{"compound": "rhombohedral CdZn3Se2Te2", "space_group": "R3m, No. 160", "system": "+2.25% uniaxial strain along [11-20]", "method": "N12", "remark": "without LO-TO splitting", "highest-frequency Γ mode without LO–TO splitting [1/cm]": 222}
{"compound": "orthorhombic SrLaPd6Au4", "space_group": "Immm, No. 71", "method": "r2SCAN+SOC", "remark": "doubtful: the average over energy may be far from the value at the Fermi level itself, and can even change the other way", "electronic density of states near the Fermi level (within about 0.4 eV) [states/eV per atom]": 0.449}
{"compound": "rhombohedral ZnCd4S2Te3", "space_group": "R3m, No. 160", "method": "r²SCAN", "formation energy per atom [eV atom⁻¹]": -0.64}
{"compound": "wurtzite-stannite Cu2CdSiSe4", "system": "+3% uniaxial strain along [010]", "method": "r²SCAN", "remark": "without LO-TO splitting", "highest-frequency Γ mode without LO–TO splitting [1/cm]": 407}
{"compound": "PbCdSe2", "space_group": "R-3m", "system": "+1% uniaxial strain along [0001]", "method": "GGA-PBEsol", "lowest zone-centre optic mode frequency (negative when imaginary) [1/cm]": 62.24, "direction-averaged lattice contribution to the thermal conductivity at 300 K [W/m·K]": 1.369, "phonon thermal conductivity perpendicular to the c-axis at 300 K [W/m·K]": 1.294, "lattice contribution to the c-axis thermal conductivity at 300 K [W/m·K]": 1.520, "mean κ_lat of the monoisotopic crystal at T = 300 K [W/m·K]": 1.373}
{"compound": "tetragonal BeCdSi2P4", "space_group": "I-4, No. 82", "method": "GGA-PBEsol", "hole eff. mass (directional harmonic avg.) [m_e]": 0.304, "G_Hill [GPa]": 52.19, "aggregate Young's modulus Y (VRH) [GPa]": 131.1, "stiffness matrix element C11 [GPa]": 137.8, "stiffness matrix element C12 [GPa]": 62.40}
{"compound": "orthorhombic Mg3HgS2Se2", "space_group": "Pmm2, No. 25", "method": "PET-OMAD-S (machine-learned potential)", "K_0 [GPa]": 51}
{"compound": "rhombohedral Rb2LuGaBr6", "space_group": "R-3, No. 148", "method": "HSE", "remark": "without LO-TO splitting", "highest-frequency Γ mode without LO–TO splitting [1/cm]": 167}
{"compound": "trigonal MgPd3Au2", "space_group": "P-3m1, No. 164", "method": "GGA-PBEsol", "lowest zone-centre optic mode frequency (negative when imaginary) [1/cm]": 73.66}
{"compound": "tetragonal Ta4WTi", "space_group": "P4/mmm, No. 123", "method": "PET-MAD-S 1.6 (machine-learned potential)", "volume [A^3/atom]": 17.5}
{"compound": "monoclinic KAgO2", "space_group": "C2/c, No. 15", "method": "TASK", "computed bandgap [eV]": 1.70}
{"compound": "orthorhombic In3GaAs2P2", "space_group": "Pmm2, No. 25", "method": "r2SCAN+D3(BJ)-ATM", "ΔH_mix relative to In3GaP4 (Pmm2) and In3GaAs4 (Pmm2) [meV/atom]": 4.552}
{"compound": "rhombohedral CaMg2WO6", "space_group": "R3, No. 146", "method": "r²SCAN", "formation energy per atom [eV atom⁻¹]": -2.83}
{"compound": "trigonal Zr2Pt2Se7Te", "space_group": "P3m1, No. 156", "system": "+1.5% uniaxial strain along [1-100], other dimensions held", "method": "r2SCAN+D3(BJ)", "average nearest-neighbor distance [Å]": 2.625, "minimum first-shell distance around Zr [Å]": 2.692, "distance from zirconium to the furthest atom in its first coordination sphere [Å]": 2.713}
{"compound": "rhombohedral Au6As2O6SeS", "space_group": "R3, No. 146", "method": "HSE", "volume [A^3/atom]": 19.8}
{"compound": "WC-type MoP", "method": "GGA-PBEsol", "electronic density of states near the Fermi level (within about 0.2 eV) [states/eV per atom]": 0.388, "mean magnitude of the group velocity on the Fermi surface [10⁵ m/s]": 6.258, "Drude plasma energy ħω_p averaged over directions [eV]": 5.550, "intraband plasma energy for polarisation parallel to the basal plane [eV]": 5.265, "c-axis Drude plasma frequency [eV]": 6.081, "orientationally averaged ρλ figure of merit [10⁻¹⁶ Ω m²]": 11.02}
{"compound": "tetragonal CaAg2Ge2", "space_group": "I4/mmm, No. 139", "method": "r²SCAN", "volume [A^3/atom]": 20.4, "observed": "volume = 20.49 Å³/atom (diffraction)"}
{"compound": "rhombohedral Zn7S6Se", "space_group": "R3m, No. 160", "method": "GGA-PBEsol", "stiffness matrix element C13 [GPa]": 45.24, "stiffness matrix element C33 [GPa]": 139.8, "stiffness matrix element C44 [GPa]": 29.24, "Voigt-Reuss-Hill Poisson ratio ν_VRH": 0.308, "longitudinal sound speed in the polycrystalline material [km s⁻¹]": 5.255, "polycrystalline shear wave velocity [km s⁻¹]": 2.769}
{"compound": "hexagonal Ti2Se", "space_group": "P6_3/mmc, No. 194", "method": "GGA-PBEsol", "lowest zone-centre optic mode frequency (negative when imaginary) [1/cm]": 97.42}
{"compound": "rhombohedral Sn2TiTe6", "space_group": "R-3, No. 148", "method": "rVV10", "remark": "doubtful: it relaxed to a cell whose proportions differ from the given one's by over 8%", "stiffness matrix element C33 [GPa]": 47.07, "stiffness matrix element C44 [GPa]": 4.73, "Voigt-Reuss-Hill Poisson ratio ν_VRH": 0.401}
{"compound": "Al4CSO3", "space_group": "Cmc21", "method": "GGA-PBEsol", "volume [A^3/atom]": 13.5}
{"compound": "triclinic KB3S5", "space_group": "P1, No. 1", "system": "-1.2% uniaxial strain along [010]", "method": "MACE-MPA-0 (machine-learned potential)", "strain energy [meV/atom]": 1.332, "σ (uniaxial, tension positive) [GPa]": -1.420}
{"compound": "tetragonal K2CdSiO4", "space_group": "I-4, No. 82", "method": "LDA", "hole eff. mass (directional harmonic avg.) [m_e]": 3.835}
{"compound": "MgMn3SeSTe2", "space_group": "Pm", "method": "HLE17", "remark": "not the ground state; doubtful", "electron effective mass m* [m_e]": 5.55}